DFT results

C16H12N2O8PtS4 in P-1, pressure: 4 GPa | r2SCAN+rVV10 | V/N: 9.6 Å³ per atom [lab value: C16H12N2O8PtS4 (P-1) at ambient pressure: volume 11.49 Å³/atom (173 K, diffraction)]
CoCu5 in P4/mmm | EAM (force field) | elastic constant C44: 78.74 GPa | polycrystalline Poisson's ratio ν (Hill average): 0.328 | polycrystalline longitudinal elastic wave velocity v_l: 4.764 km/s | v_t (polycrystal): 2.412 km/s | Debye temperature derived from elastic moduli: 354.4 K